Computed values

* hexagonal ordered MoAs0.5P0.5 [P-6m2], neutral antisite Mo on the As sublattice, 36-atom supercell: DFT-PBEsol DOS within ~0.4 eV of EF 0.463 states/eV per atom
* wurtzite InP [P63mc], Li substituting for In, 1 in 18: vdW-DF2 (remark: doubtful: it includes the strain energy of another functional's geometry) substitution energy E_sub 0.6 eV
* D022 Al3V, Zr at the Al position (site 1 of 2), substitution level 1/27: PET-OMAD-S (machine-learned potential) substitution energy E_sub 0.5 eV
* tetragonal ZnPd3Mg2 [P4/mmm], (101) facet, thickness t = 11.4 Å: DFT (r2SCAN) workfunction 3.7 eV
* alpha-CV2: DFT-PBEsol average volume per atom 11 A^3/atom; vs expt.: volume 10.99 Å³/atom (diffraction)
* Fe4CoNi3Pt4 [Imm2]: DFT (r2SCAN) avg. distance from Ni to its 11 NNs 2.606 angstrom
* monoclinic Sn2CaBr6 [C2/m], ultrathin sheet, 1L: rVV10 theoretical band gap 2.6 eV
* orthorhombic PtRhV2 [Cmmm], neutral antisite vanadium on the Rh sublattice, vs. pure elements, 32 atoms/cell: DFT (r2SCAN) defect formation enthalpy ΔHf 1.2 eV
* ZnAs2 [P43212]: hybrid DFT (HSE06) average volume per atom 24 A^3/atom; vs expt.: ZnAs2 (P21/c): volume 23.29 Å³/atom (diffraction)
* WPt2Ni [I4/mmm], (100) surface, 7.6 Å film: DFT (LDA) workfunction 5.3 eV
* cubic AlCa3O [Pm-3m]: DFT (LDA) DOS within ~0.4 eV of EF 0.584 states/eV per atom
* MoW2Ta3, slab cut parallel to the (100) plane, slab thickness of about 8 Å, surface indexed in the ordered cell: hybrid DFT (HSE06) theoretical band gap 0.0 eV